Simulation summary

At the PET-OMAD-S (machine-learned potential) level, AlRu2Ge (P4/mmm) shows a G_VRH of 99.06 GPa, a Young's modulus (Voigt–Reuss–Hill average) of 256.8 GPa, an alloy formation enthalpy from the Pm-3m parent compounds RuGe and RuAl of -55.38 meV per atom, a VRH Poisson's ratio of 0.296, a v_L (polycrystal) of 5.999 km/s and a transverse elastic wave velocity in the polycrystal of 3.227 km/s.
According to r2SCAN+rVV10, a neutral Mo-on-Te antisite (Mo_{Te}) in 2H-molybdenum(IV) telluride (under +1% of biaxial strain in the (0001) plane, 24-atom cell, Mo-rich) (remark: doubtful: it includes the strain energy of another functional's geometry) has an E_f of 4.00 eV.
According to PBE+D3(BJ), a neutral Te-site vacancy (V_{Te}) in In4TeSeS2 (P3m1) (32-atom cell) has an average outward displacement of the defect's nearest neighbors of -0.341 Å and a largest host-atom relaxation distance of 0.360 Å.
At the PBE level, Rh4CoFe3Sc4 (P2/m) shows a ρ_calc of 7.338 g/cm^3, an average nearest-neighbor distance of 2.600 Å, an a-axis lattice constant of 4.816 Å, a cell parameter along the b axis of 5.373 Å, a length of lattice vector c of 7.154 Å and a β (conventional cell) of 90.83 °.
According to PBE+D3(BJ), a two-dimensional crystal of In2SeS (Cm) (2 layers) has an average nearest-neighbor distance of 2.569 Å, a geometric thickness (center to center of the outermost atoms) of 13.69 Å and an average layer-to-layer distance of 8.232 Å.
At the PBE level, Pt2Pd3La (P6/mmm) (remark: doubtful: it includes the strain energy of another functional's geometry) shows a formation energy of -0.60 eV/atom.
According to PBE, a sheet of SnS2 has an E_vac − E_CBM of 5.24 eV.
At the PBE level, a (110)-oriented surface of L21 SnFeRu2 (4.3 Å film) shows an electronic DOS in a window of about ±0.2 eV centered on the Fermi energy of 1.397 states/eV per atom, a spin polarisation of the electronic states near the Fermi level of 22.51 % and a highest spin moment of any atom of 2.786 μ_B.
According to SevenNet-0 (machine-learned potential), Co2FeMn (P4mm) has a G_VRH of 100.8 GPa, a Young's modulus (Voigt–Reuss–Hill average) of 278.0 GPa, an elastic stiffness constant C11 of 562.7 GPa, an elastic stiffness constant C12 of 257.3 GPa, an elastic stiffness constant C13 of 349.9 GPa and an elastic stiffness constant C33 of 432.1 GPa.
According to r2SCAN, a neutral N-site vacancy (V_{N}) (next to 2 Mo and 4 Nb) in MoNbN2 (Pmm2) (32-atom cell) has an electronic DOS in a window of about ±0.4 eV centered on the Fermi energy of 0.374 states/eV per atom.
According to rev-vdW-DF2, GaYN2 (P3m1) has a theoretical bandgap energy of 0.92 eV.
At the r2SCAN level, ScSb3Se4Te2 (Cm) shows a theoretical largest gap near E_F of 0.343 eV and a theoretical HOMO-LUMO energy gap ΔE_HL of 0.343 eV.
At the HSE06 level, a two-dimensional crystal of platinum(IV) selenide shows a theoretical bandgap energy of 1.96 eV.
According to PBE, a neutral Ba-on-Na antisite (Ba_{Na}) in SrBa3Li2Na2H12 (P-4m2) (40-atom cell, from the pure elements) has an E_f of 2.31 eV.
At the r2SCAN level, a (001)-oriented surface of Mo2HfSi6 (C222) (6.5 Å film) shows a surface energy γ of 2.15 J m-2.
According to SevenNet-0+D3(BJ) (machine-learned potential), CdZnTe2 (P3m1) has a formation energy of -0.37 eV/atom.
At the r2SCAN level, a (111)-oriented film of AlZr3 (about 8 Å thick) shows a theoretical bandgap energy of 0.00 eV.
According to PBEsol, Pb substituting for Ga (site 1 of 2) in InGa2Al3As6 (Pm) (1 in 4) (remark: doubtful) has a cell spin magnetic moment of 0.213 μ_B and a highest spin moment of any atom of 0.024 μ_B.
At the PBE level, a neutral B-site vacancy (V_{B}) (site 4 of 5) in AlB5As6 (Pm) (24-atom cell) shows a theoretical largest gap near E_F of 0.480 eV and a theoretical HOMO-LUMO energy gap ΔE_HL of 0.000 eV.
At the PBEsol level, the (11-20) surface of Bi2Te3-type In2Te3 (R-3m) (6.4 Å film) shows an electronic DOS in a window of about ±0.2 eV centered on the Fermi energy of 0.346 states/eV per atom.
According to PBEsol, Zn at the Al position (Zn_{Al}) (next to 2 Co and 6 Ni) in Al3Ni2Co (P-3m1) (1 in 18) has a ΔE_sub of 0.84 eV.
At the PBEsol level, Ca6As2ICl2Br3 (Pmm2) shows an alloy formation enthalpy from the P-4m2 parent compounds Ca6As2Cl3Br3 and Ca6As2I3Br3 of 6.173 meV per atom.
According to LDA, lanthanum yttriate (C2/m) has a theoretical lowest direct bandgap of 3.916 eV.
At the PET-OMat-S (machine-learned potential) level, a sheet of AlB3N4 shows an in-plane ⟨Y_2D⟩ of 179.8 N/m.
At the r2SCAN level, Cr5Te5S3 (Cm) shows an electronic DOS in a window of about ±0.4 eV centered on the Fermi energy of 0.257 states/eV per atom, a spin polarisation of the electronic states near the Fermi level of 67.07 % and a highest spin moment of any atom of 2.838 μ_B.
According to PBE, L12 Ni3Pd has a magnetic moment per atom of 0.60 Bohr magnetons per atom. Experiment gives Ni0.75Pd0.25 (alloy, Fm-3m) a saturation moment per atom of 0.59 μB.
According to HSE06@PBE, a (10-10)-oriented surface of Pb3SeTe2 (P-3m1) (15.8 Å film) has a theoretical lowest direct bandgap of 1.097 eV.
According to PBE, Al4BiAs2Sb (R3m) has a volume per atom of 27.4 Å³ per atom.
At the PBEsol level, a neutral N vacancy (site 3 of 3) in Ti2CN (Amm2) (24-atom cell, from the pure elements) shows an E_f of 3.07 eV.
According to PBE, a (10-10)-oriented film of tantalum(III) nitride (about 8 Å thick, with Hf for the outermost Ta) has a theoretical bandgap energy of 0.00 eV.
At the WC level, a (001)-oriented surface of InYN2 (I4_1/amd) (9.3 Å film) (remark: doubtful: it includes the strain energy of another functional's geometry) shows a surface energy γ of 1.14 J m-2.
According to rev-vdW-DF2, Sn5PbO6 (P4mm) has a theoretical largest gap near E_F of 0.337 eV and a theoretical HOMO-LUMO energy gap ΔE_HL of 0.337 eV.